First-principles data

| formula | space group | system | method | remark | computed band gap [eV] | lab value |
|---|---|---|---|---|---|---|
| orthorhombic barium metaniobate(100) | Pbam | 6.1 Å slab | r2SCAN | - | 2.8 | bulk BaNb2O6 (C2221): band gap = 3.84 eV (powder, diffuse reflectance) |
| hexagonal V-W compound V2W | P6_3/mmc | - | HSE12 | - | 0.0 | - |
| rhombohedral potassium rhodium telluride (KRhTe2) | R3m | (11-20) facet, 4.1 Å slab | r2SCAN | - | 0.0 | - |
| SrSn5Te6 | C2/m | - | HISS | - | 0.8 | - |
| tetragonal cerium ruthenium phosphide (CeRu2P2) | I4/mmm | (100) facet, 8.0 Å slab | HSE06 | - | 0.0 | - |
| tetragonal titanium vanadium germanide (Ti2VGe2) | P4/mbm | (100) facet, 6.5 Å slab | r2SCAN | - | 0.0 | - |
| monoclinic Ta2WS5Se | Cm | - | LDA | - | 0.0 | - |
| monoclinic silver zinc titanium selenide (Ag2ZnTiSe4) | C2 | - | HSE06 | - | 1.8 | - |
| Pb2SSe | I41/amd | (101) surface, 10.7 Å film | LDA | - | 1.0 | bulk PbS0.5Se0.5 (alloy, Fm-3m): band gap = 0.33 eV (300 K) |
| orthorhombic ordered Ge0.25Si0.75(001) | Pmmn | H-terminated 16.4 Å slab | HSE06 | - | 1.5 | - |
| ScTiIrNi | F-43m | (110) surface, 10.9 Å film | rMS-RPBEl | - | 0.0 | - |
| monoclinic Cu4ZnHgGe2S2Se6 | Cm | - | HSE06 | - | 0.9 | - |
| tetragonal potassium gold iodide (K5AuI4) | I4/mmm | (001) facet, 17.3 Å slab | PBEsol | - | 3.0 | - |
| trigonal barium strontium sulfide (Ba2SrS3) | P-3m1 | - | HSEsol | - | 3.1 | - |
| tetragonal hafnium zirconium gold nitride (HfZr5Au2N2) | I4/mmm | - | HSE06 | - | 0.0 | - |
| tetragonal Nb-Ni-Al compound NbNi2Al(110) | P4/mmm | 17.6 Å slab | HISS | - | 0.0 | bulk NbNi2Al (Fm-3m): band gap = 0 eV (a metal, no gap) |
| LiCrGe2O6 | C2/c | - | HSE06 | - | 4.6 | - |
| hexagonal La-Pd-Ga compound LaPd2Ga | P6_3/mmc | - | OFR2 | - | 0.0 | - |
| In6Al2PtO8 | Fm-3m | - | HSE06 | - | 2.0 | - |
| Y2NiF8 | C2/m | - | r2SCAN | - | 3.3 | - |
| monoclinic La2MnNiO6(010) | - | 5.4 Å slab | HSE06 | - | 2.0 | bulk La2MnNiO6 (P21/c): band gap = 1.4 eV |
| trigonal Ti-Co compound Ti5Co7(10-10) | P-3m1 | 12.4 Å slab | r2SCAN | doubtful | 0.0 | - |
| orthorhombic calcium iridium boride (CaIr2B2) | Fddd | - | r2SCAN | - | 0.0 | - |
| CsYSnCl6 | P312 | - | HSE12s | - | 4.8 | - |